First-principles data

Task: estimate the r²SCAN result for Ba5In2Sn5 (C2/m).
Answer: calculated band gap 0.00 eV

Task: estimate the r²SCAN result for Lu6Si4O17 (P2/c).
Answer: hole mass (along c) 1.2 m_e

Task: estimate the r²SCAN result for BaMg2ZnGa (I4mm).
Answer: mean Bader charge (Ba) 1.17 e, mean Bader charge (Mg) 1.25 e, mean Bader charge (Zn) -1.56 e and mean Bader charge (Ga) -2.10 e

Task: estimate the r²SCAN result for L12 CuAu3.
Answer: volume 16.1 Å³/atom
In experiments on it, the volume is 15.58 Å³/atom (diffraction).

Task: estimate the r²SCAN result for CaLa2Pt4Ge3 (P-4m2).
Answer: mean Bader basin volume (Ca) 12.4 Å³, mean Bader basin volume (La) 21.9 Å³, mean Bader basin volume (Pt) 24.7 Å³ and mean Bader basin volume (Ge) 17.6 Å³

Task: estimate the r²SCAN result for CaRu2Ga3 (P6/mmm).
Answer: states at the Fermi level 0.45 per eV per atom

Task: estimate the r²SCAN result for Hf3Zr3GeSb2 (P-62m).
Answer: nearest neighbours (Zr–Ge) 2.70 Å, nearest neighbours (Zr–Sb) 2.90 Å and nearest neighbours (Hf–Ge) 3.00 Å

Q: What does r²SCAN+rVV10 give for Rb3TaTeSe3 (R3m)?
A: The energy above hull is 32 meV/atom, the cohesive energy is 3.91 eV/atom, the density is 4.57 g/cm³ and the formation energy with spin-orbit coupling is -1.224 eV/atom.

Task: estimate the r²SCAN+rVV10 result for Ag3NpI8 (R-3m).
Answer: formation energy -0.58 eV/atom

Q: What does r²SCAN+rVV10 give for Ca3BN2I3 (R32)?
A: The gap slope with pressure is 56.5 meV/GPa, the calculated gap slope with log volume is -1.46 eV, the calculated least direct gap slope with log volume is -2.15 eV and the hydrostatic bulk modulus is 25.9 GPa.

Q: What does r²SCAN give for LiScMgPt (F-43m)?
A: The interband ε2 (0.5 eV) is 40, the interband ε2 (0.75 eV) is 30, the interband ε2 (1 eV) is 23, the interband ε2 (1.25 eV) is 17, the interband ε2 (1.5 eV) is 15 and the interband ε2 (2 eV) is 17.

Q: What does r²SCAN+rVV10 give for CsRbSe3 (Cmc2_1)?
A: The electron density of states mass is 0.84 m_e, the effective density of conduction states at 300 K is 1.9e+19 per cm³, the distance to the next conduction band is 0.90 eV, the hole mass is 3.3 m_e, the hole density of states mass is 5.2 m_e and the effective density of valence states at 300 K is 3e+20 per cm³.

Task: estimate the r²SCAN result for Zr2AuO (Cmcm).
Answer: reflectance (450 nm) 48 %, reflectance (550 nm) 56 %, reflectance (633 nm) 57 % and reflectance (650 nm) 58 %

Q: What does r²SCAN give for La2Pd4In5 (Fmmm)?
A: The field gradient Vzz (La) is 11.7 ×10²¹ V/m², the field gradient's asymmetry (La) is 0.27, the quadrupole coupling size (La) is 58.3 MHz, the highest NQR line (La) is 12.4 MHz, the field gradient Vzz (Pd) is -3.60 ×10²¹ V/m² and the field gradient's asymmetry (Pd) is 0.41.

Q: What does r²SCAN+rVV10 give for Rb3YBi2S6 (C2/m)?
A: The formation energy is -1.35 eV/atom.

Q: What does r²SCAN give for Zr2TaB6 (P6/mmm)?
A: The mean Bader basin volume (Zr) is 11.4 Å³, the mean Bader basin volume (Ta) is 12.4 Å³ and the mean Bader basin volume (B) is 8.9 Å³.